Compound; Symmetry; Case; measured; Functional; Average volume per atom [Å³/atom]
CaAgSb; Pnma; +1.5% biaxial strain in the (001) plane; unstrained CaAgSb (Pnma): volume 24.75 Å³/atom (diffraction); HSE06; 25.6
Ba2CaOP2Sr; Cmme, No. 67; -; -; SevenNet-0 (machine-learned potential); 27.3
indium thallium fluoride (InTlF6); R-3, No. 148; -; -; HSE06; 16.6
Mg4O8SiSn; P3m1, No. 156; -; -; PET-OMAD-S (machine-learned potential); 11.3